Cu2NiSn (P4/mmm) | DFT-PBEsol | DOS near EF (about ±0.2 eV) 0.438 states/eV per atom | mean Fermi speed 7.043 10⁵ m/s | Hill shear modulus 54.57 GPa | E_VRH 146.3 GPa | single-crystal elastic constant C11 201.5 GPa | single-crystal elastic constant C12 142.1 GPa
Fe2Co (P-3m1), +3% biaxial strain in the (0001) plane, other dimensions held | DFT-PBEsol | DOS near EF (about ±0.2 eV) 0.446 states/eV per atom | spin polarisation near the Fermi level -22.76 % | largest local magnetic moment (spin contribution) 2.748 μB | strain energy 30.92 meV per atom | average in-plane stress (σxx + σyy)/2 (tensile > 0) 13.83 GPa
Al7AuSr2 (P-4m2) | OFR2 | DOS near EF (about ±0.2 eV) 0.232 states/eV per atom
FeHfNiSi2 (I-4m2), uniaxially strained by -0.8% along [001] | DFT (r2SCAN) | DOS near EF (about ±0.2 eV) 0.492 states/eV per atom | strain energy 0.813 meV per atom | uniaxial tensile stress (negative in compression) -2.246 GPa
ErMn2Si2 (I4/mmm) | DFT (r2SCAN) | DOS near EF (about ±0.2 eV) 1.319 states/eV per atom | spin polarisation near the Fermi level -73.50 % | largest local magnetic moment (spin contribution) 2.644 μB; vs experiment: ordered moment 8.9 μB (for Er, 1.8 K, neutron powder diffraction)
NiO2Pd (R-3m), +0.5% biaxial strain parallel to (0001) | DFT-PBEsol | DOS near EF (about ±0.2 eV) 0.617 states/eV per atom | mean Fermi speed 3.095 10⁵ m/s | strain energy 0.520 meV per atom | average in-plane stress (σxx + σyy)/2 (tensile > 0) 1.524 GPa
CGaMo2 MAX phase, uniaxially strained by +2% along [1-100], zero transverse strain | LAK | DOS near EF (about ±0.2 eV) 0.530 states/eV per atom
Mo3Ta4 (I4/mmm) | DFT-PBEsol | DOS near EF (about ±0.2 eV) 0.791 states/eV per atom | Hill shear modulus 72.57 GPa | E_VRH 197.7 GPa | single-crystal elastic constant C11 378.2 GPa | single-crystal elastic constant C12 169.3 GPa | single-crystal elastic constant C13 171.6 GPa
CaAlNi4 (F-43m) | PBEsol+SOC | DOS near EF (about ±0.2 eV) 0.768 states/eV per atom
BiGa2SbSe4Te2 (Cm) | DFT (LDA) | DOS near EF (about ±0.2 eV) 0.083 states/eV per atom
FeNaS4Ti (Cm), at 2.5 GPa | DFT-PBEsol | DOS near EF (about ±0.2 eV) 0.459 states/eV per atom | spin polarisation near the Fermi level -70.04 % | largest local magnetic moment (spin contribution) 0.870 μB
CHfN3V3 (I4mm) | DFT (r2SCAN) | DOS near EF (about ±0.2 eV) 0.762 states/eV per atom
B2Ga2NSr (I4/mmm), at 5 GPa | hybrid DFT (HSE06) | DOS near EF (about ±0.2 eV) 0.164 states/eV per atom
HfAu2 (P6/mmm) | N12 | DOS near EF (about ±0.2 eV) 0.486 states/eV per atom | mean Fermi speed 6.117 10⁵ m/s
MoNbW4 (C2/m) | vdW-DF2 | DOS near EF (about ±0.2 eV) 0.438 states/eV per atom
Ba2InNi2 (R-3m) | DFT (r2SCAN) | DOS near EF (about ±0.2 eV) 0.943 states/eV per atom | single-crystal elastic constant C11 61.73 GPa | single-crystal elastic constant C12 30.54 GPa | single-crystal elastic constant C13 3.35 GPa | single-crystal elastic constant C33 25.30 GPa | single-crystal elastic constant C44 -4.34 GPa
YZrAg2 (Amm2) | AM05 | DOS near EF (about ±0.2 eV) 1.272 states/eV per atom | mean Fermi speed 1.969 10⁵ m/s
Ni5V (Cmmm) | WC | DOS near EF (about ±0.2 eV) 1.081 states/eV per atom
TaMoRu3Co3 (P4mm) | WC | DOS near EF (about ±0.2 eV) 0.881 states/eV per atom
Zr2Al (I4/mcm) | DFT (LDA) | DOS near EF (about ±0.2 eV) 1.188 states/eV per atom
HfTaMo4 (Cmmm) | r2SCAN+SOC | DOS near EF (about ±0.2 eV) 0.507 states/eV per atom
CS2Sc4 (Cmmm) | r2SCAN+SOC | DOS near EF (about ±0.2 eV) 0.472 states/eV per atom
InSn (P4/mmm), at 1 GPa | hybrid DFT (HSE06) | DOS near EF (about ±0.2 eV) 0.434 states/eV per atom | mean Fermi speed 12.28 10⁵ m/s
Si2Ta (Cmcm) | DFT-PBEsol | DOS near EF (about ±0.2 eV) 0.422 states/eV per atom
Co2GeLaSi (I4mm) | r2SCAN+rVV10 | DOS near EF (about ±0.2 eV) 0.642 states/eV per atom
GaAl5 (P-6m2) | OFR2 | DOS near EF (about ±0.2 eV) 0.368 states/eV per atom
MoRu (Pmma) | DFT-PBEsol | DOS near EF (about ±0.2 eV) 1.208 states/eV per atom | mean Fermi speed 3.779 10⁵ m/s | unscreened plasma energy averaged over polarisation directions 6.925 eV | ρ0λ averaged over transport directions 5.219 10⁻¹⁶ Ω m²
ordered Ta0.5Nb1.5Ni (Amm2), -1.6% biaxial strain parallel to (100) | DFT-PBEsol | DOS near EF (about ±0.2 eV) 0.815 states/eV per atom | strain energy 3.772 meV per atom | average in-plane stress (σxx + σyy)/2 (tensile > 0) -2.254 GPa
VRu2Si (Fm-3m), at 5 GPa | DFT (LDA) (remark: not the ground state) | DOS near EF (about ±0.2 eV) 1.026 states/eV per atom | mean Fermi speed 1.923 10⁵ m/s | spin polarisation near the Fermi level 40.18 % | largest local magnetic moment (spin contribution) 0.524 μB
AlMn (Pm-3m), -1% biaxial strain parallel to (111) | DFT (LDA) | DOS near EF (about ±0.2 eV) 1.089 states/eV per atom | mean Fermi speed 2.703 10⁵ m/s | spin polarisation near the Fermi level -82.20 % | largest local magnetic moment (spin contribution) 1.746 μB | average in-plane stress (σxx + σyy)/2 (tensile > 0) -4.095 GPa; vs experiment: unstrained AlMn (τ, P4/mmm): ordered moment 1.94 μB (for Mn)
N3RuW2 (Cm) | DFT (r2SCAN) | DOS near EF (about ±0.2 eV) 0.289 states/eV per atom | unscreened plasma energy averaged over polarisation directions 3.323 eV | ρ0λ averaged over transport directions 18.83 10⁻¹⁶ Ω m²
AlIn3N2PSb (Cm) | DFT-PBEsol | DOS near EF (about ±0.2 eV) 0.130 states/eV per atom